{"formula": "Sc₂VPO₈", "sg": "I4̄m2", "xc": "LAK", "volume [Å³ per atom]": 11.4}
{"formula": "PdAuCu₃In", "sg": "P3m1", "xc": "PET-OMat-S (machine-learned potential)", "remark": "without LO-TO splitting", "highest zone-center phonon [cm⁻¹]": 190}
{"formula": "NbCl5", "sg": "P63/mmc", "experiment": "NbCl5 (C2/m): volume 26.88 Å³/atom (diffraction)", "xc": "rev-vdW-DF2", "remark": "doubtful: two programs disagree under rev-vdW-DF2", "volume [Å³ per atom]": 31.5}
{"formula": "Hg₂Cd₄S₃Se₃", "sg": "P3m1", "case": "in the unit cell of Hg₂Zn₄S₃Se₃", "xc": "r²SCANh", "computed band gap [eV]": 1.22}
{"formula": "Ta₃Bi₄", "sg": "I4/mmm", "xc": "MACE-MPA-0 (machine-learned potential)", "elastic constant C44 [GPa]": 2.95, "Poisson's ratio (Hill average)": 0.328}
{"formula": "Ta₈NiC₄S₈", "sg": "R3̄m", "case": "+1% (0001) biaxial strain", "xc": "DFT (PBEsol)", "lattice constant a [Å]": 6.589, "lattice constant c [Å]": 24.90, "density [g/cm³]": 9.636, "mean distance to the nearest neighbour [Å]": 2.291, "shortest distance from S to its first shell of neighbours [Å]": 2.359, "longest distance from S to its first shell of neighbours [Å]": 2.518}
{"formula": "NdScSb", "sg": "I4/mmm", "xc": "r²SCAN+SOC", "largest spin moment on one atom [μB]": 3.172, "largest orbital moment on one atom, in size [μB]": 0.592}
{"formula": "Pb₃SeO₆", "sg": "R3̄", "case": "in the unit cell of Ba₃SeO₆", "xc": "r2SCAN meta-GGA", "hole mass (harmonic mean over directions) [m_e]": 0.939}
{"formula": "Na2AgTlF6", "sg": "R3", "case": "-2% biaxial strain in the (11-20) plane", "xc": "DFT (PBEsol)", "energy relative to the unstrained cell [meV/atom]": 2.121, "mean in-plane stress, positive in tension [GPa]": -0.970}
{"formula": "chromium diboride", "sg": "Cmmm", "case": "ferromagnetic alignment", "xc": "MGGAC", "magnetic moment [μB per atom]": 0.67}
{"formula": "Pb₂GeBr₆", "sg": "R3̄m", "xc": "rVV10", "lowest optical phonon at the zone centre (negative if imaginary) [cm⁻¹]": -29.57}
{"formula": "Ca₂HfS₄", "sg": "Pbam", "xc": "r2SCAN meta-GGA", "density [g/cm³]": 4.056, "mean distance to the nearest neighbour [Å]": 2.613, "lattice constant a [Å]": 6.997, "lattice constant b [Å]": 11.72, "lattice constant c [Å]": 3.864, "mean distance from the Ca site to its 7 nearest neighbours [Å]": 2.916}
{"formula": "Fe2Co", "sg": "P-3m1", "case": "-2.4% biaxial strain in the (0001) plane", "xc": "DFT (PBEsol)", "density of states within about 0.2 eV of the Fermi level [states/eV per atom]": 0.790, "mean Fermi velocity [10⁵ m/s]": 3.641, "spin polarisation near the Fermi level [%]": -32.21, "largest spin moment on one atom [μB]": 2.452, "magnetocrystalline anisotropy (positive for an easy axis) [meV/atom]": 0.107, "magnetocrystalline anisotropy per volume (positive for an easy axis) [MJ/m³]": 1.615}
{"formula": "β-cristobalite-type GeO2", "sg": "I-42d", "experiment": "GeO2 (amorphous): Young's modulus 43.1 GPa; GeO2 (amorphous, vitreous): shear modulus 18.1 GPa (298 K)", "xc": "r2SCAN meta-GGA", "shear modulus (Hill average) [GPa]": 18.94, "Young's modulus (Hill average) [GPa]": 46.40, "elastic constant C11 [GPa]": 62.76, "elastic constant C12 [GPa]": -7.28, "elastic constant C13 [GPa]": 23.99}
{"formula": "Ti₄Mn₃Fe", "sg": "I4/mmm", "case": "I4/mmm-ordered, unlike-pair fraction 42%", "xc": "DFT (PBEsol)", "formation energy [eV per atom]": -0.34}
{"formula": "Sc₄BiSe₃", "sg": "Pmmm", "case": "ε_[010] = -1.2%, uniaxial", "xc": "r2SCAN meta-GGA", "longest distance from Bi to its first shell of neighbours [Å]": 2.940, "mean transverse strain [%]": 0.164}